Calculated properties

[r2SCAN] rhombohedral Ga5As4Sb (space group R3m), at 1.5 GPa (remark: without LO-TO splitting): maximum zone-center phonon frequency (no LO-TO splitting) = 280 1/cm
[r2SCAN] cubic Mn4Co3Fe (space group Im-3m) (remark: doubtful; without LO-TO splitting): maximum zone-center phonon frequency (no LO-TO splitting) = 318 1/cm
[PBEsol] Mg2Sc6CO (space group Fm-3m) (remark: without LO-TO splitting): maximum zone-center phonon frequency (no LO-TO splitting) = 475 1/cm
[PBEsol] cubic BiIrTi6 (space group Pm-3), +0.5% biaxial strain in the (001) plane (remark: without LO-TO splitting): maximum zone-center phonon frequency (no LO-TO splitting) = 308 1/cm
[r2SCAN] KCoO2 (space group P4/nmm), -2% biaxial strain in the (001) plane (remark: not the ground state; without LO-TO splitting): maximum zone-center phonon frequency (no LO-TO splitting) = 778 1/cm
[r2SCAN] 2H-CuGaO2 (space group P63/mmc) (remark: without LO-TO splitting): maximum zone-center phonon frequency (no LO-TO splitting) = 770 1/cm [expt.: CuGaO2 (rhombohedral delafossite, R-3m): highest zone-centre phonon = 729 cm⁻¹ (Raman spectroscopy)]
[HSE06] CaZn2In (space group P4/mmm), on the lattice of CaAu2In (remark: without LO-TO splitting): maximum zone-center phonon frequency (no LO-TO splitting) = 205 1/cm
[PBEsol] Zn2Sn2Bi3As (space group C2) (remark: without LO-TO splitting): maximum zone-center phonon frequency (no LO-TO splitting) = 229 1/cm
[HSE06+D3(BJ)] tetragonal Bi3S3O2 (space group I4/mmm), +0.8% biaxial strain in the (001) plane (remark: without LO-TO splitting): maximum zone-center phonon frequency (no LO-TO splitting) = 558 1/cm
[r2SCAN] monoclinic Hg2PbS3 (space group Cc), on the lattice of CdHg2S3 (remark: doubtful: a control may not isolate what it is meant to, or may not be quite as described; without LO-TO splitting): maximum zone-center phonon frequency (no LO-TO splitting) = 359 1/cm
[HISS] monoclinic La3Rb3S3Te2Se (space group Cm) (remark: without LO-TO splitting): maximum zone-center phonon frequency (no LO-TO splitting) = 218 1/cm
[PBEsol] InGaAs2 (space group R3m) (remark: without LO-TO splitting): maximum zone-center phonon frequency (no LO-TO splitting) = 254 1/cm
[PET-OMAD-S (machine-learned potential)] RbScO2 (space group P63/mmc), +2% uniaxial strain along [1-100] (remark: without LO-TO splitting): maximum zone-center phonon frequency (no LO-TO splitting) = 586 1/cm
[r2SCAN] monoclinic YLaO3 (space group P2_1/m) (remark: without LO-TO splitting): maximum zone-center phonon frequency (no LO-TO splitting) = 549 1/cm
[PET-OMAD-S (machine-learned potential)] tetragonal MgPb4S3Se2 (space group I4mm) (remark: without LO-TO splitting): maximum zone-center phonon frequency (no LO-TO splitting) = 260 1/cm
[SevenNet-l3i5 (machine-learned potential)] Au2Cu3AgIn2 (space group C222) (remark: without LO-TO splitting): maximum zone-center phonon frequency (no LO-TO splitting) = 163 1/cm
[AM05] LiScSe2 (space group R-3m) (remark: without LO-TO splitting): maximum zone-center phonon frequency (no LO-TO splitting) = 313 1/cm
[r2SCAN] orthorhombic InAgSTe (space group I2_12_12_1) (remark: without LO-TO splitting): maximum zone-center phonon frequency (no LO-TO splitting) = 290 1/cm
[SevenNet-l3i5 (machine-learned potential)] tetragonal NbCo2Si2 (space group I4/mmm), +1.6% biaxial strain in the (100) plane (remark: without LO-TO splitting): maximum zone-center phonon frequency (no LO-TO splitting) = 554 1/cm
[r2SCAN] BaTa2O6 (space group P-31m), -3% biaxial strain in the (11-20) plane (remark: without LO-TO splitting): maximum zone-center phonon frequency (no LO-TO splitting) = 785 1/cm
[r2SCAN] cubic Sn3Rh4Nb4Sb (space group P-43m), -0.5% biaxial strain in the (111) plane (remark: without LO-TO splitting): maximum zone-center phonon frequency (no LO-TO splitting) = 226 1/cm
[HSE06] rhombohedral Ag2CuSr3As3 (space group R32) (remark: without LO-TO splitting): maximum zone-center phonon frequency (no LO-TO splitting) = 212 1/cm
[r2SCAN] trigonal AlSiO3 (space group P-31m) (remark: without LO-TO splitting): maximum zone-center phonon frequency (no LO-TO splitting) = 936 1/cm
[PBEsol] rhombohedral Al4Sb3As (space group R-3m), at 4.5 GPa (remark: without LO-TO splitting): maximum zone-center phonon frequency (no LO-TO splitting) = 302 1/cm
[r2SCAN] MgCd2ZnSO3 (space group Pm) (remark: without LO-TO splitting): maximum zone-center phonon frequency (no LO-TO splitting) = 534 1/cm
[HSE06] cubic InNi4Y (space group F-43m) (remark: without LO-TO splitting): maximum zone-center phonon frequency (no LO-TO splitting) = 296 1/cm
[r2SCAN] rhombohedral SnY2Se (space group R-3m) (remark: without LO-TO splitting): maximum zone-center phonon frequency (no LO-TO splitting) = 181 1/cm
[SevenNet-0 (machine-learned potential)] Mn2Fe2Ni (space group I4mm), +0.5% uniaxial strain along [001] (remark: without LO-TO splitting): maximum zone-center phonon frequency (no LO-TO splitting) = 410 1/cm
[PBEsol] MgCoNi2C (space group P4/mmm) (remark: without LO-TO splitting): maximum zone-center phonon frequency (no LO-TO splitting) = 666 1/cm
[PBEsol] monoclinic GaScN2 (space group P2/m), +1.2% biaxial strain in the (100) plane (remark: without LO-TO splitting): maximum zone-center phonon frequency (no LO-TO splitting) = 685 1/cm
[PBEsol] tetragonal Be2BaP2 (space group I4/mmm) (remark: without LO-TO splitting): maximum zone-center phonon frequency (no LO-TO splitting) = 565 1/cm
[PBEsol] CsMgSbBr6 (space group P312) (remark: without LO-TO splitting): maximum zone-center phonon frequency (no LO-TO splitting) = 249 1/cm